DFT results

rSCAN gives L12 LaSn3 [Pm-3m, cubic] (remark: doubtful) a density of states within about 0.2 eV of the Fermi level of 0.568 states/eV per atom and a mean Fermi velocity of 6.485 10⁵ m/s.
GGA-PBEsol predicts that Ba2Ag2PBi [P-6m2] (-0.75% biaxial strain in the (11-20) plane) (remark: doubtful) has a density of states within about 0.2 eV of the Fermi level of 0.079 states/eV per atom.
GGA-PBE predicts that N2 Ta1 Ti1 [Cm, monoclinic] has a density of states within about 0.2 eV of the Fermi level of 0.615 states/eV per atom.
GGA-PBEsol predicts that Fe3Si [Fm-3m] has a density of states within about 0.2 eV of the Fermi level of 0.778 states/eV per atom, a mean Fermi velocity of 2.493 10⁵ m/s, a spin polarisation near the Fermi level of -8.49 % and a largest spin moment on one atom of 2.531 μB. When it is measured, the ordered moment is 1.35 μB (DO3 ordered, for Fe, polarized neutron diffraction).
LDA gives Ir1 Ru4 [P-3m1, trigonal] (uniaxial [0001] strain of -0.5%) a density of states within about 0.2 eV of the Fermi level of 0.825 states/eV per atom.
GGA-PBEsol gives ordered FeSe0.5Te0.5 [P-3m1, trigonal] (remark: doubtful) a density of states within about 0.2 eV of the Fermi level of 1.081 states/eV per atom.
GGA-PBE gives BaCu [P63/mmc] a density of states within about 0.2 eV of the Fermi level of 0.653 states/eV per atom.
GGA-PBE gives Br1 Hg2 P1 [P3m1, trigonal] (lattice fixed to that of Hg2AsBr) a density of states within about 0.2 eV of the Fermi level of 0.302 states/eV per atom and a mean Fermi velocity of 5.709 10⁵ m/s.
GGA-PBEsol predicts that C1 Hf1 N1 Zr1 [R3m, rhombohedral] has a density of states within about 0.2 eV of the Fermi level of 0.240 states/eV per atom and a mean Fermi velocity of 8.584 10⁵ m/s.
LDA gives Ga4 N1 Sb3 [P-43m, cubic] a density of states within about 0.2 eV of the Fermi level of 0.441 states/eV per atom.
GGA-PBEsol gives H3 Mg1 Ti1 [Cmcm, orthorhombic] (lattice fixed to that of MgZrH3) a density of states within about 0.2 eV of the Fermi level of 0.384 states/eV per atom.
PW91 gives a two-dimensional structure of S2 Ta1 a density of states within about 0.2 eV of the Fermi level of 0.769 states/eV per atom.
LDA gives Au2Bi [Fd-3m] a density of states within about 0.2 eV of the Fermi level of 0.227 states/eV per atom.
GGA-PBE gives C4 Ti1 V1 Zr2 [Pmmm, orthorhombic] a density of states within about 0.2 eV of the Fermi level of 0.320 states/eV per atom.
rev-vdW-DF2 predicts that Nb1 Se2 Te2 Y1 [P-6m2, hexagonal] (pressure: 2 GPa) has a density of states within about 0.2 eV of the Fermi level of 0.980 states/eV per atom.
r²SCAN predicts that cubic FeBiO3 has a density of states within about 0.2 eV of the Fermi level of 0.402 states/eV per atom, a spin polarisation near the Fermi level of -43.31 % and a largest spin moment on one atom of 3.359 μB. In the lab, FeBiO3 (R3c) shows an ordered moment of 3.8 μB (for Fe, approximate).
SCAN predicts that CoNiSi4 [R-3m] (-2% biaxial strain in the (0001) plane) has a density of states within about 0.2 eV of the Fermi level of 0.165 states/eV per atom.
PW91 gives Ge2 Ti1 [I4/mmm, tetragonal] a density of states within about 0.2 eV of the Fermi level of 0.911 states/eV per atom and a mean Fermi velocity of 4.217 10⁵ m/s.
LAK gives body-centered cubic Ta a density of states within about 0.2 eV of the Fermi level of 1.246 states/eV per atom and a mean Fermi velocity of 5.860 10⁵ m/s.
LDA gives Rh1 Ru3 [Pm-3m, cubic] a density of states within about 0.2 eV of the Fermi level of 0.932 states/eV per atom and a mean Fermi velocity of 6.397 10⁵ m/s.
GGA-PBEsol gives TiNiSi4 [F222] a density of states within about 0.2 eV of the Fermi level of 0.562 states/eV per atom.
PBE+D3(BJ) predicts that Re1 S1 Se1 [R3m, rhombohedral] has a density of states within about 0.2 eV of the Fermi level of 0.704 states/eV per atom and a mean Fermi velocity of 3.461 10⁵ m/s.
revPBE predicts that hcp Ru [P63/mmc] (-2.4% biaxial strain in the (10-10) plane, other dimensions held) has a density of states within about 0.2 eV of the Fermi level of 0.758 states/eV per atom and a mean Fermi velocity of 7.082 10⁵ m/s.
AM05 gives a two-dimensional structure of Nb1 S4 W1 (biaxially strained in plane by +1.2%) a density of states within about 0.2 eV of the Fermi level of 0.432 states/eV per atom, an energy relative to the unstrained cell of 4.138 meV/atom and a mean in-plane stress, positive in tension of 1.823 N/m.
r²SCAN predicts that Au1 B8 Fe1 [C2/m, monoclinic] (remark: doubtful) has a density of states within about 0.2 eV of the Fermi level of 0.290 states/eV per atom.
r²SCAN predicts that Cr1 Se2 [P-3m1, trigonal] (+1.5% biaxial strain parallel to (0001), zero out-of-plane strain) has a density of states within about 0.2 eV of the Fermi level of 0.496 states/eV per atom, a mean Fermi velocity of 4.691 10⁵ m/s, a spin polarisation near the Fermi level of 50.41 % and a largest spin moment on one atom of 2.878 μB.
GGA-PBEsol predicts that C1 Ge3 Nb4 [P-43m, cubic] has a density of states within about 0.2 eV of the Fermi level of 0.755 states/eV per atom.
LAK predicts that Al4 C2 Ge1 [R3m, rhombohedral] has a density of states within about 0.2 eV of the Fermi level of 0.218 states/eV per atom.
optB88-vdW predicts that Al1 C1 Nb1 Si1 [R3m, rhombohedral] (lattice fixed to that of VNbCSi) has a density of states within about 0.2 eV of the Fermi level of 0.301 states/eV per atom and a mean Fermi velocity of 5.753 10⁵ m/s.
GGA-PBE predicts that TaWTe4 [P-6m2] has a density of states within about 0.2 eV of the Fermi level of 0.500 states/eV per atom.
GGA-PBEsol predicts that TiPtPd2Si4 [Pm] (-3% uniaxial strain along [010]) has a density of states within about 0.2 eV of the Fermi level of 0.593 states/eV per atom, an energy relative to the unstrained cell of 2.897 meV/atom and a uniaxial stress, positive in tension of -1.466 GPa.
SCAN gives N3 Ta5 W1 [Cm, monoclinic] ((100) biaxial strain, ε = -2%) a density of states within about 0.2 eV of the Fermi level of 0.406 states/eV per atom.